Q: What does r2SCAN give for MgHg2S2Se (Cmc21, no. 36)?
A: The hole mass (harmonic mean over directions) is 0.352 m_e.

Task: estimate the HSE06 result for Si3TeO8 (C2).
Answer: calculated smallest direct gap 5.558 eV and hole mass (harmonic mean over directions) 2.338 m_e

Task: estimate the r2SCAN result for GaB2As2Sb (Imm2, no. 44).
Answer: volume 17.9 Å³ per atom

Task: estimate the GW (G0W0 from r2SCAN) result for GaAl4B3N8 (P3m1, no. 156).
Answer: calculated band gap 2.27 eV

Task: estimate the LDA result for TaNb2Se6H3 (Cm, no. 8) (Cm configuration, 33% heteroatomic pairs) (remark: doubtful: it includes the strain energy of another functional's geometry).
Answer: formation energy -0.87 eV per atom

Q: What does rVV10 give for Pb2CdZnO2S2 (P3m1, no. 156) (remark: without LO-TO splitting)?
A: The highest zone-center phonon is 510 cm⁻¹.

Q: What does sX-LDA give for ZrRhPdCu (Pmmm)?
A: The calculated band gap is 0.00 eV.

Task: estimate the HSE06+D3(BJ) result for C2CuN2Se2 (C2/m, no. 12).
Answer: largest spin moment on one atom 0.382 μB

Q: What does r2SCAN+D3(BJ) give for body-centered cubic Li?
A: The volume is 20.2 Å³ per atom.
When it is measured, the volume is 21.61 Å³/atom (293 K, diffraction).

Q: What does PBEsol give for LuYO4 (Cm)?
A: The formation energy is -3.07 eV per atom.

Q: What does HSE06+D3(BJ) give for CH2ClI (Pna21, no. 33)?
A: The electron effective mass is 1.27 electron masses.

Task: estimate the MS1 result for intermetallic TaTcIrAl (P-43m, no. 215).
Answer: density of states within about 0.4 eV of the Fermi level 0.225 states/eV per atom and energy relative to the F-43m order 34.13 meV/atom

Q: What does r2SCAN give for rubidium cesium ruthenium fluoride (Rb2CsRuF6) (Fm-3m, no. 225)?
A: The density is 4.076 g/cm³, the mean distance to the nearest neighbour is 2.344 Å, the lattice constant a is 9.456 Å and the mean distance from the Cs site to its 6 nearest neighbours is 2.730 Å.

Task: estimate the evGW0@r2SCAN result for LiNCO (Pm, no. 6).
Answer: onset of strong absorption (10 per μm) 8.368 eV, reflectance at 589 nm 6.506 %, refractive index at 589 nm 1.685, extinction coefficient at 589 nm 0.000, refractive index at 193 nm 1.916 and extinction coefficient at 193 nm 0.000

Task: estimate the EV93 result for C6H6S4 (P21) (remark: doubtful).
Answer: hole mass (harmonic mean over directions) 4.138 m_e

Task: estimate the r2SCAN result for aluminum tin telluride (Al2SnTe) (I-42d, no. 122) (in the Al2SnSe lattice).
Answer: hole mass (harmonic mean over directions) 0.316 m_e, shear modulus (Hill average) 27.00 GPa, Young's modulus (Hill average) 72.58 GPa, elastic constant C11 98.99 GPa and elastic constant C12 68.49 GPa

Q: What does r2SCAN give for Cs2NbBr4I2 (I4/mmm)?
A: The lattice constant a is 7.945 Å, the lattice constant c is 11.04 Å, the density is 4.442 g/cm³ and the mean distance to the nearest neighbour is 2.934 Å.

Q: What does PBEsol give for barium rhenium fluoride (BaReF6) (R-3m, no. 166)?
A: The electron effective mass is 3.72 electron masses.

Task: estimate the r2SCAN result for cubic perovskite SrNbO3 (Pm-3m, no. 221) (at 10 gigapascals).
Answer: lattice constant a 3.975 Å, density 6.043 g/cm³, mean distance to the nearest neighbour 2.152 Å, shortest distance from O to its first shell of neighbours 1.987 Å, longest distance from O to its first shell of neighbours 1.987 Å and change in volume -4.653 %
As measured, SrNbO3 (cubic perovskite, Pm-3m) at ambient pressure has a = 4.02 Å.

Task: estimate the HSE06 result for Cd2Zn4STe2Se3 (Cm).
Answer: calculated smallest direct gap 1.802 eV

Q: What does r2SCAN give for intermetallic PdNiCuIn (Pmmm, no. 47)?
A: The density of states within about 0.2 eV of the Fermi level is 0.300 states/eV per atom and the mean Fermi velocity is 5.101 10⁵ m/s.

Task: estimate the HSE06 result for half-Heusler TiPtGe (+1.5% uniaxial deformation along [110], cell otherwise fixed).
Answer: mean distance to the nearest neighbour 2.573 Å, shortest distance from Pt to its first shell of neighbours 2.572 Å and longest distance from Pt to its first shell of neighbours 2.589 Å

Q: What does WC give for intermetallic PtAgCu2 (P2/m, no. 10)?
A: The density of states within about 0.2 eV of the Fermi level is 0.347 states/eV per atom and the mean Fermi velocity is 7.194 10⁵ m/s.

Q: What does mTASK give for InO (P41212)?
A: The onset of strong absorption (10 per μm) is 4.029 eV, the reflectance at 589 nm is 9.609 %, the refractive index at 589 nm is 1.899, the extinction coefficient at 589 nm is 0.000, the refractive index at 193 nm is 1.480 and the extinction coefficient at 193 nm is 0.871.

Task: estimate the PBEsol result for intermetallic Nb7Cr (I4/mmm, no. 139).
Answer: lowest optical phonon at the zone centre (negative if imaginary) 110.3 cm⁻¹

Task: estimate the GLLB-SC result for Ca2B2SiO7 (P-421m, no. 113) (remark: doubtful).
Answer: hole mass (harmonic mean over directions) 3.897 m_e

Task: estimate the PET-MAD-S 1.6 (machine-learned potential) result for lead cadmium tin selenide (PbCdSn2Se4) (Cmme, no. 67).
Answer: shear modulus (Hill average) 24.65 GPa, Young's modulus (Hill average) 63.81 GPa, highest zone-centre vibration of the computed cell 158.2 cm⁻¹, energy relative to the I4/mmm order 6.914 meV/atom, Poisson's ratio (Hill average) 0.294 and longitudinal speed of sound in a polycrystal 3.539 km/s

Task: estimate the MACE-MPA-0 (machine-learned potential) result for BaGe4O9 (P321, no. 150) (ε_biax = +1.6% in the (11-20) plane, all other strains zero).
Answer: energy relative to the unstrained cell 4.589 meV/atom and mean in-plane stress, positive in tension 3.225 GPa

Q: What does evGW0@r2SCAN give for Sr4As2O (I4mm, no. 107)?
A: The calculated band gap is 2.19 eV.

Task: estimate the PET-OMAD-S (machine-learned potential) result for intermetallic AuAl (P213, no. 198).
Answer: volume 16.3 Å³ per atom

Task: estimate the vdW-DF-C09 result for titanium vanadium platinum nitride (Ti2VPtN) (P4/mmm, no. 123) (-1% (110) biaxial strain).
Answer: density of states within about 0.2 eV of the Fermi level 0.662 states/eV per atom, energy relative to the unstrained cell 3.616 meV/atom and mean in-plane stress, positive in tension -4.678 GPa

Task: estimate the PBEsol result for HgCdSTe (R3m) (-1% biaxial strain in the (0001) plane).
Answer: energy relative to the unstrained cell 1.606 meV/atom and mean in-plane stress, positive in tension -0.803 GPa